{"compound": "V5Bi3O14", "space_group": "#8", "method": "DFT-r2SCAN", "largest spin moment on one atom [μB]": 1.350}
{"compound": "SnGe13", "space_group": "Cm", "system": "-1% biaxial strain in the (010) plane", "method": "DFT-PBE", "lattice constant a [Å]": 17.76, "lattice constant b [Å]": 4.151, "lattice constant c [Å]": 9.991, "density [g/cm³]": 5.166, "mean distance to the nearest neighbour [Å]": 2.490, "shortest distance from Sn to its first shell of neighbours [Å]": 2.611}
{"compound": "1T-SnSe2", "system": "+1% uniaxial strain parallel to [1-100]", "method": "MACE-MPA-0+D3(BJ) (machine-learned potential)", "remark": "without LO-TO splitting", "top optical phonon [cm-1]": 211}
{"compound": "Y10Ge3Si3", "space_group": "#189", "system": "-2.25% uniaxial strain parallel to [0001]", "method": "DFT-PBE", "lattice constant a [Å]": 8.511, "lattice constant c [Å]": 6.261, "density [g/cm³]": 5.036, "mean distance to the nearest neighbour [Å]": 2.953, "shortest distance from Ge to its first shell of neighbours [Å]": 2.923, "longest distance from Ge to its first shell of neighbours [Å]": 3.624}
{"compound": "CoNiSi", "space_group": "#216", "system": "at the lattice parameters of PtNiSi", "method": "WC", "net moment [μB/atom]": 0.63}
{"compound": "TlGaSeTe", "space_group": "C2", "system": "+2.25% shear strain between [100] and [010]", "method": "DFT-PBE", "mean distance to the nearest neighbour [Å]": 2.734, "shortest distance from Se to its first shell of neighbours [Å]": 2.479, "longest distance from Se to its first shell of neighbours [Å]": 2.905}
{"compound": "Cd5ZnO6", "space_group": "#187", "method": "DFT-r2SCAN", "calculated band gap [eV]": 0.00, "experiment": "Cd5ZnO6 (alloy, Fm-3m): optical gap 2.88 eV (film, optical absorption)"}
{"compound": "ScSbSe2Te", "space_group": "R3m", "method": "PBE+D3(BJ)", "energy of formation [eV/atom]": -0.85}